Simulation summary

tetragonal BaCaSiO₄ in I4̄ | r2SCAN | atomic volume 17 Å³ per atom; vs expt.: BaCaSiO4 (P63mc): volume = 13.17 Å³/atom (diffraction)
TaW in Pm-3m | PBEsol | atomic volume 17 Å³ per atom
monoclinic MnFe₄Co₅ in C2/m | r2SCAN | atomic volume 12 Å³ per atom